Compound  Space group  Functional  Bulk modulus B_0 [GPa]  observed
rock-salt MgS  -  PET-MAD, Reuss's bound at 300 K, on a structure that the potential relaxed and DFT didn't  77  bulk modulus = 78.9 GPa
paraelectric CsH2PO4  -  MS2  22  -
MgBaF4  Cmc21  hybrid DFT (HSE06)  61  bulk modulus = 60.65 GPa (orthorhombic, 293 K, adiabatic, Hill average of single-crystal constants, ultrasonic pulse)
zinc-blende GaP  -  vdW-DF-cx  82  bulk modulus = 88.7 GPa
AlTi4N3  P63/mmc  vdW-DF-cx  210  bulk modulus = 216 GPa (MAX phase)
alpha-Bi2Mg3  -  OFR2  41  bulk modulus = 37 GPa (trigonal CaAl2Si2-type, 300 K, equation of state fit to powder XRD)
Ca3Al2Si3O12  Ia-3d  RPBE  141  bulk modulus = 167 GPa (grossular, 300 K)
TiFe2O4  Imma  optB88-vdW  166  TiFe2O4 (spinel, Fd-3m): bulk modulus = 147 GPa
hexagonal ReB2  -  PBEsol, Reuss's bound at 300 K, on the crystal relaxed again in that  339  bulk modulus = 383 GPa (hexagonal ReB2 type, 295 K, resonant ultrasound spectroscopy)
delafossite CrPdO2  -  r2SCAN+rVV10  196  -
TbPO4  I41/amd  BEEF-vdW  130  -
inverse spinel In2MgS4  Imma  r2SCAN, Reuss's bound at 300 K  72  -